Calculated properties

Experimentally, Ag2CO3 (P21/m) has a = 4.852, b = 9.553, c = 3.255 Å (diffraction structure refinement, on the paper's own axes). Experimentally, unstrained Ag2CO3 (P21/m) has a density of 6.077 g/cm³ (given as specific gravity). Within hybrid DFT (HSE06), Ag2CO3 (P21/m) (+1% uniaxial strain along [001]) is found to have a lattice constant a of 3.397 Å, a lattice constant b of 9.672 Å, a lattice constant c of 5.026 Å, a density of 5.599 g/cm³, a mean distance to the nearest neighbour of 1.590 Å and a shortest distance from Ag to its first shell of neighbours of 2.200 Å.